First-principles data

Task: estimate the r2SCAN result for Co19Si8B4 (C2, monoclinic).
Answer: total magnetic moment per atom 0.52 Bohr magnetons per atom

Task: estimate the PBEsol result for Zr2SbO2 (I4/mmm, tetragonal).
Answer: electron-phonon resistivity at 300 K along the direction of highest conductivity 28.23 uOhm cm, maximum-to-minimum directional resistivity ratio 3.20, electron-phonon resistivity at 77 K in the Ziman approximation 3.97 uOhm cm, phonon-limited temperature coefficient of resistivity α (300 K) 0.420 % per K, Drude relaxation time at 300 K 16.6 fs and Drude plasma frequency ωp from PBEsol 2.84 eV

Q: What does r2SCAN give for SrZnSb2 (Pnma)?
A: The total magnetic moment per atom is 0.00 Bohr magnetons per atom.

Task: estimate the Boltzmann equation in the hybrid HSE06 result for Y2NiMnO6 (P21/c) (temperature: 300).
Answer: mean relative phonon linewidth at 300 K (HSE06) 1.7 % and relative weight of the Wigner coherence term in κ_lat at 300 K (BTE with the HSE06 hybrid functional) 6.00 %

Task: estimate the an optimally tuned hybrid with spin-orbit coupling result for Ag2AlBSe4 (I-4, tetragonal).
Answer: calculated energy band gap 2.87 eV

Q: What does r²SCAN+rVV10 give for AgPS3 (C2/m, monoclinic)?
A: The total magnetic moment per atom is 0.00 Bohr magnetons per atom.

Q: What does PBEsol give for Sr(SCN)2 (strontium thiocyanate) (C2/c, monoclinic)?
A: The V/N is 18.6 Å³ per atom.
Measurements on it find a volume of 19.12 Å³/atom (diffraction).

Q: What does r2SCAN give for AgZnGaTe3 (Cm, monoclinic)?
A: The high-frequency dielectric constant ε∞ (r2SCAN) is 9.46.

Task: estimate the Meep, on r²SCAN with the gap of HSE06 result for Rb2TiO3 (rubidium metatitanate) (Cmce, orthorhombic).
Answer: efficiency η of a metalens zone (λ = 633 nm) 13.9 %

Q: What does r2SCAN give for LaAgTe2 (P3m1, trigonal)?
A: The modulus of rigidity is 13 GPa and the Young's modulus is 36 GPa.

Q: What does r2SCAN give for Ge3Se4 (C2/m, monoclinic)?
A: The V/N is 23.0 Å³ per atom.

Q: What does r2SCAN give for CaHgSi2P4 (I-4, tetragonal)?
A: The V/N is 22.2 Å³ per atom.

Task: estimate the r2SCAN result for CeS (Fm-3m).
Answer: total magnetic moment per atom 0.00 Bohr magnetons per atom

Task: estimate the r²SCAN+rVV10 result for Rb2Sb4S7 (P21/c).
Answer: heat of formation -0.66 eV atom⁻¹

Q: What does r2SCAN give for the (112) facet of Ba4LaO5 (I4/m, tetragonal)?
A: The work function φ is 2.36 eV.

Task: estimate the Meep, on r²SCAN with the gap of HSE06 result for MgOsF6 (R-3).
Answer: WGP ER (λ = 248 nm) 0.1 dB and transmittance of the wire-grid polariser at a wavelength of 248 nm 98 %